DFT results

4H-SiC, -0.8% isotropic strain within the (0001) plane; EDIP (force field); V/N: 10 Å³/atom [measured: unstrained SiC (R3m): volume 10.33 Å³/atom (diffraction)]
ZrVO$_{4}$ (space group #164); DFT (LDA); V/N: 12 Å³/atom